DFT results

Formula; Space group; Case; Theory; Remark; Volume per atom [Å³/atom]; experimental value
hexagonal cadmium sulphide; -; -; PET-OMAD-S (machine-learned potential); -; 24.8; volume = 25.12 Å³/atom (diffraction)
ScP₂S₄I; P4/mmm, #123; at 6 GPa; PET-MAD-S 1.6 (machine-learned potential); -; 22.5; -
Y₂ScO₄Cl; P4/mmm, #123; -; SevenNet-0 (machine-learned potential); -; 16.2; -
AuIn4; C2/m; +0.8% uniaxial strain along [010]; PET-OMat-S (machine-learned potential); -; 26.3; -
spinel magnesium gallate; -; (001) in-plane biaxial strain of +3%; revPBE; -; 11.5; -
rock-salt NaBr; Fm-3m; -; SevenNet-0 (machine-learned potential); -; 27.4; volume = 26.64 Å³/atom (diffraction)
NbTaN; P3m1, #156; uniaxial [0001] strain of +0.5%; GGA-PBE; -; 13.7; -
ordered Cd₀.₅Hg₀.₅Se; R3m, #160; (0001) in-plane biaxial strain of -1%; Stillinger-Weber (force field); -; 27.6; -
CuPt; P4mm, #99; uniaxial [100] strain of -1.5%; PET-OMAD-S (machine-learned potential); -; 13.2; -
GeSc2Se2Te2; I-4m2; -; GGA-PBEsol; -; 25.6; -
Ni₂CoHfSi₄; Pm, #6; uniaxial [100] strain of +1.6%; GGA-PBE; -; 13.8; -
Al₂LuLaO₆; I4̄2m, #121; -; GGA-PBE; -; 10.7; -
Mg2CdCaS4; Cm; -; GGA-PBE; -; 26.4; -
Sn₂Si₆C₅Ge₃; P3m1, #156; -; GFN1-xTB (tight binding); -; 15.4; -
LiFeS2; C2/m; -; GGA-PBEsol; -; 13.8; -
WSSe; P6̄m2, #187; (0001) in-plane biaxial strain of +2.4%; GFN1-xTB (tight binding); -; 18.6; -
Cd2SSe; R-3m; +0.8% biaxial strain in the (0001) plane; GGA-PBE; -; 22.4; -
ordered Sc₀.₅In₀.₅N; P3m1, #156; (0001) in-plane biaxial strain of +1.2%; MACE-MPA-0 (machine-learned potential); -; 15.4; -
ordered In₀.₅Ga₀.₅S; P6̄m2, #187; -; PBE+D3(BJ); -; 23.9; -
Zn₂Ta; Fd3̄m, #227; -; GGA-PBEsol; -; 14.2; -
iridium; -; at 20 GPa; MEAM (force field); -; 13.5; Ir (Fm-3m) at ambient pressure: volume = 14.15 Å³/atom (diffraction)
PbCdS2; P-6m2; -; LDA; -; 29.0; -
ZnHgSSe; P3m1, #156; -; GGA-PBEsol; -; 23.8; -
NaK₂Cl₃; I4/mmm, #139; (001) in-plane biaxial strain of -2%; PBE+D3(BJ); -; 27.0; -
ordered Mg₀.₈Zn₀.₂O; I4/mmm, #139; -; SevenNet-l3i5 (machine-learned potential); -; 9.8; -
RhNb; P4/mmm, #123; -; GGA-PBEsol; -; 15.3; volume = 15.38 Å³/atom (diffraction)
InBN₂; P6̄m2, #187; -; LDA; -; 14.0; -
NbH5; I4/m; -; r2SCAN+D3(BJ); -; 5.9; -
FeSb2; Pnnm; started as Pnn2; GGA-PBEsol; -; 19.3; volume = 20.32 Å³/atom (diffraction)
PtIrMoW; Pmm2, #25; uniaxial [001] strain of -2%; r²SCAN; -; 14.9; -
zinc-blende FeN; F-43m; at 6 GPa; GGA-PBEsol; doubtful; 9.0; FeN (F-43m) at ambient pressure: volume = 9.99 Å³/atom (diffraction)
MoNb₃N₄; Pmm2, #25; -; r²SCAN; -; 10.7; -